Computed values

r2SCAN+D3(BJ) run on Sn2SSe3 (space group #11), sheet, 1L (remark: doubtful) finished: E_vac − E_VBM = 6.46 eV
r2SCAN+D4 run on Ag(0001) (space group #166), film 21.3 angstroms in thickness finished: mean density of states in a window of roughly ±0.2 eV centred on EF = 0.280 states/eV per atom
PBE+D3(BJ) run on InGaO3 (space group R-3), (0001) surface, 4.7 Å film finished: EA = 3.94 eV
PBE run on Sc2AlN3 (space group Immm) finished: calculated widest gap in the density of states around EF = 0.502 eV, calculated ε(lowest unoccupied) − ε(highest occupied) = 0.502 eV
r2SCAN run on monoclinic HfO2 (space group P21/c), (010) surface, 10.4 Å film finished: E_vac − E_VBM = 3.80 eV
PBEsol run on AlCoMo2 (space group #216), neutral molybdenum vacancy (VMo) (next to 4 Co and 4 Mo), 32-atom supercell, elemental reference states (remark: doubtful: it includes the strain energy of another functional's geometry) finished: formation energy = 2.50 eV
PBE run on NiFe(11-20) (space group #187), film 5.0 angstroms in thickness finished: electron work function = 4.26 eV
LDA run on CrPS4 (space group C2/m), neutral P-on-Cr antisite, 36-atom cell, from the pure elements (remark: doubtful: it includes the strain energy of another functional's geometry) finished: formation energy = 1.97 eV
r2SCAN run on Nb2TaN3, (10-10) film, film thickness ca. 7 Å, Miller–Bravais indices {11-20} in the hexagonal parent, As substitution at the outermost N positions finished: electron work function = 4.26 eV
SCAN run on Te(0001) (space group #152), film 4.0 angstroms in thickness finished: E_surf = 0.51 J/m2
PET-OMat-S (machine-learned potential) run on ZnCuSe2 (space group #160), neutral selenium-on-copper antisite defect (SeCu), 28-atom supercell, elemental reference states finished: formation energy = 0.72 eV
SevenNet-0 (machine-learned potential) run on ZrTiSe4 (space group P2/m), La substituting for Zr, under +2.4% of biaxial strain in the (100) plane, 1 in 4 (remark: doubtful: it includes the strain energy of another functional's geometry) finished: substitution energy E_sub = 0.17 eV
HSE06 run on Si3H, sheet, with F for the outermost H finished: calculated smallest direct gap = 2.104 eV
PBE run on Ge3Si (space group #156), neutral germanium vacancy (VGe) (site 8 of 9), supercell of 48 atoms (remark: doubtful) finished: net spin magnetisation per cell = 0.203 Bohr magnetons, maximum spin magnetic moment on a single atom = 0.044 Bohr magnetons
PBE run on Ti4Si3Ge (space group P2/m), neutral Ge-on-Si antisite (next to 2 Ge, 2 Si and 8 Ti), 32-atom cell finished: mean density of states in a window of roughly ±0.4 eV centred on EF = 0.645 states/eV per atom
PBE run on SnMg2SiN4 (space group #7) finished: hole effective mass mh* harmonically averaged over directions = 1.892 m0
HSE06@PBE run on WSSe (space group #164), sheet, 3 monolayers (remark: doubtful) finished: E_vac − E_VBM = 5.38 eV
PBE run on Mo3InTe3 (space group P63/m) finished: cell length a = 9.637 angstrom, cell parameter along the c axis = 4.604 angstrom, theoretical density = 7.044 g cm⁻³, average distance from each atom to its closest neighbor = 2.869 angstrom, smallest interatomic separation = 2.653 angstrom; vs measured: a = 9.38, c = 4.58 Å
PBEsol run on ZnMgO2 (space group #8), neutral oxygen vacancy (VO) (next to 1 Mg and 3 Zn), (11-20)-oriented, in-plane biaxial strain of +3%, supercell size 32 atoms finished: mean outward relaxation of the nearest neighbours around the defect = 0.029 angstrom, maximum change in position of a host atom = 0.822 angstrom
PBEsol run on face-centered cubic Al, neutral interstitial nitrogen (N_i), 36-atom supercell, elemental reference states finished: formation energy = -0.98 eV
PBE run on tetragonal WSi2 finished: mean atomic volume = 13.7 A^3/atom; vs measured: volume = 13.48 Å³/atom (diffraction)
LDA run on Zn3Si2GeS9, sheet finished: mean density of states in a window of roughly ±0.4 eV centred on EF = 0.201 states/eV per atom
PBEsol run on rock-salt HfN(001) (space group #225), film 11.2 angstroms in thickness finished: average distance from each atom to its closest neighbor = 2.206 angstrom, film thickness t from the outermost nuclear positions = 9.148 angstrom, smallest interatomic separation = 2.147 angstrom
PBE run on C40 TaGe2(0001), film 11.3 angstroms in thickness finished: electron work function = 4.35 eV
PBE run on monoclinic CuF2(001) (space group #14), film 11.7 angstroms in thickness finished: electron work function = 7.24 eV
PET-OMAD-S (machine-learned potential) run on GaInAsSb(11-20) (space group #160), film 8.8 angstroms in thickness finished: E_surf = 0.36 J/m2
r2SCAN+rVV10 run on ReMoS3Te (space group #156), chlorine on the sulfur site (ClS) (site 3 of 3), 16.7% Cl-doped finished: mean density of states in a window of roughly ±0.4 eV centred on EF = 0.463 states/eV per atom
PBE run on hcp Mg (space group #194) finished: mean density of states in a window of roughly ±0.4 eV centred on EF = 0.388 states/eV per atom
LDA run on PtPI (space group P3m1), sheet, 4 layers finished: mean density of states in a window of roughly ±0.2 eV centred on EF = 0.375 states/eV per atom
PBEsol run on GaZr2(101) (space group #140), film 4.2 angstroms in thickness finished: electron work function = 3.91 eV
PBEsol run on zinc-blende GaAs finished: mean atomic volume = 23.0 A^3/atom; vs measured: volume = 22.59 Å³/atom (diffraction)
PW91 run on Pb2Rb5Cs3Cl12 (space group #155) (remark: doubtful: it includes the strain energy of another functional's geometry) finished: alloy formation enthalpy from the R-3c parent compounds Cs4PbCl6 and Rb4PbCl6 = -1.459 meV atom⁻¹